| Crystal | Symmetry | System | observed | Method | Remark | Result |
|---|---|---|---|---|---|---|
| 3C-SiC | F-43m | (110) surface, 15.4 Å film, hydrogen-capped | - | DFT-r2SCAN | - | distance between the film's outermost nuclei other than H 13.83 Å; shortest distance between two atoms other than H 1.864 Å |
| Tl3AsSe2S | No. 8 | neutral vacant Se site, 28-atom cell, from the pure elements | - | DFT-PBE | - | defect formation energy 1.40 eV |
| Zr3NbC4 | No. 166 | Hf replacing Nb, 1 in 4 | - | DFT-r2SCAN | - | density of states within about 0.4 eV of the Fermi level 0.198 states/eV per atom |
| Si4CGe3 | Amm2 | - | - | DFT-PBE | - | density of states within about 0.4 eV of the Fermi level 0.138 states/eV per atom |
| Y4Sb2S3 | No. 187 | - | - | HSEsol | doubtful: the k-points may have missed a band edge, or a crossing of bands | calculated widest gap near the Fermi level 0.305 eV; calculated gap between filled and empty levels 0.305 eV |
| Ge3Si11 | Cm | neutral Si vacancy (site 10 of 11), 56-atom cell, Ge-rich | - | DFT-r2SCAN | - | defect formation energy 3.94 eV |
| ordered SnSSe0.75Te0.25 | No. 156 | neutral vacant Se site (site 2 of 3), 36-atom cell, from the pure elements | - | PBE+D3(BJ) | - | defect formation energy 1.31 eV |
| NiPdSi2 | No. 31 | - | - | DFT-PBEsol | - | lattice constant a 3.388 Å; lattice constant b 5.370 Å; lattice constant c 5.828 Å; density 6.932 g/cm³; mean distance to the nearest neighbour 2.333 Å; shortest distance between two atoms 2.332 Å |
| YTaO4 | P2/c | (010) surface, 5.4 Å film | - | DFT (LDA) | - | surface energy 0.89 J/m² |
| SnCSi | P3m1 | (11-20) surface, 7.3 Å film | - | SevenNet-0 (machine-learned potential) | - | surface energy 1.02 J/m² |
| TiPtGe | No. 160 | neutral interstitial O, under -0.5% of biaxial strain in the (111) plane, 24-atom cell | - | DFT-PBE | - | calculated widest gap near the Fermi level 0.621 eV; calculated gap between filled and empty levels 0.621 eV |
| Li7Mg | P-6m2 | Ag substituting for Mg, 1 in 6 | - | DFT-PBE | doubtful: it includes the strain energy of another functional's geometry | substitution energy -0.41 eV |
| In4GaAs2Sb3 | Cm | (010) surface, 6.7 Å film | - | PBEsol+D3 | doubtful: it includes the strain energy of another functional's geometry | surface energy 0.65 J/m² |
| Zr5CuSn3 | No. 193 | neutral vacant Sn site, 36-atom cell | - | DFT-r2SCAN | - | density of states within about 0.4 eV of the Fermi level 0.818 states/eV per atom |
| ordered Ge1.5Si1.5N4 | No. 5 | neutral interstitial O, 28-atom cell, from the pure elements | - | AM05 | doubtful: it includes the strain energy of another functional's geometry | defect formation energy 1.08 eV |
| TiVGeSi3 | C2 | (100) surface, 6.2 Å film | - | MACE-MPA-0 (machine-learned potential) | - | surface energy 1.62 J/m² |
| awaruite (FeNi3) | - | - | volume 11.14 Å³/atom (diffraction) | DFT-PBEsol | - | volume 10.6 Å³ per atom |
| Fe2As | No. 129 | (001) surface, 5.8 Å film | - | DFT-PBEsol | - | density of states within about 0.2 eV of the Fermi level 0.732 states/eV per atom; spin polarisation near the Fermi level -20.51 %; largest spin moment on one atom 2.379 μB |
| La2NiPd3Zn3Ge3 | No. 156 | - | - | DFT-r2SCAN | - | density of states within about 0.4 eV of the Fermi level 0.436 states/eV per atom |
| CrZnTe2 | No. 166 | (11-20) surface, 3.9 Å film | - | DFT-PBEsol | not the ground state | surface energy 0.48 J/m² |
| W3GeSi5 | No. 42 | (100) surface, 9.1 Å film | - | DFT-PBE | - | work function 4.40 eV |
| Ga6P5N | No. 157 | - | - | DFT-r2SCAN | - | mean electron mass 0.15 electron masses |
| BiSbS2I2 | No. 31 | atomically thin sheet, 1 layer | - | PBE+D3(BJ) | - | ionization potential 5.55 eV |
| ordered In0.5Al0.5Sb | No. 122 | (110) surface, 9.0 Å film | - | HSE06@PBE | - | calculated smallest direct gap 1.713 eV |